Calculated properties

Within SevenNet-l3i5 (machine-learned potential), rhombohedral Ga₅BiAl₂O₁₂ (space group R3, rhombohedral) is found to have a cell volume per atom of 10.4 Å^3/atom.
triclinic ordered Mg₀.₄Cd₀.₄Hg₀.₂Te₀.₄Se₀.₆ (space group P1, triclinic) was studied in r2SCAN+D3(BJ)-ATM, where its cell volume per atom equals 30.1 Å^3/atom.
Within DFT-PBEsol, chalcopyrite magnesium silicon arsenide (space group I4̄2d, tetragonal) is found to have a cell volume per atom of 23.4 Å^3/atom.
Within DFT-PBE, orthorhombic ordered Al₀.₅Ga₀.₅Sb₀.₂₅As₀.₇₅ (space group Cmm2, orthorhombic) is found to have a cell volume per atom of 25.3 Å^3/atom.
Zn3Ag5 (space group Amm2) was studied in DFT-PBEsol, where its cell volume per atom equals 15.6 Å^3/atom.
rhombohedral bismuth telluride (space group R3̄m, rhombohedral) was studied in PBE+D3(BJ), where its cell volume per atom equals 33.7 Å^3/atom. Measurements on it find a volume of 33.87 Å³/atom (diffraction).
rhombohedral Sb₂STe₂ (space group R3m, rhombohedral) was studied in MACE-MPA-0+D3(BJ) (machine-learned potential), where its cell volume per atom equals 28.4 Å^3/atom.
phi-AgIn₂ (space group I4/mcm, tetragonal) was studied in DFT-PBE, where its cell volume per atom equals 23.4 Å^3/atom. Experimentally, it has a volume of 22.17 Å³/atom (diffraction).
zinc-blende Si₀.₅Sn₀.₅ was studied in DFT (r2SCAN), where its cell volume per atom equals 27.2 Å^3/atom.
rhombohedral BiSbSeTe₂ (space group R3m, rhombohedral) was studied in revPBE+D3(BJ), where its cell volume per atom equals 30.0 Å^3/atom.
Within DFT-PBE, orthorhombic ordered Sc₀.₄In₀.₄Al₀.₂N (space group Imm2, orthorhombic) is found to have a cell volume per atom of 11.6 Å^3/atom.
Within DFT-PBEsol, orthorhombic ordered AlP₀.₂₅As₀.₇₅ (space group Amm2, orthorhombic) is found to have a cell volume per atom of 22.3 Å^3/atom.
orthorhombic Pd₂GaSb (space group Pmn2₁, orthorhombic) was studied in DFT-PBEsol, where its cell volume per atom equals 17.4 Å^3/atom.
Within DFT-PBE, cubic K₂AgGaF₆ (space group Fm3̄m, cubic) is found to have a cell volume per atom of 16.3 Å^3/atom.
zinc-blende aluminum phosphide (space group F4̄3m, cubic) was studied in DFT-PBEsol, where its cell volume per atom equals 20.5 Å^3/atom.
Within DFT (r2SCAN), triclinic ordered In₀.₅Ga₀.₅Al₂ScO₆ (space group P1̄, triclinic) is found to have a cell volume per atom of 10.4 Å^3/atom.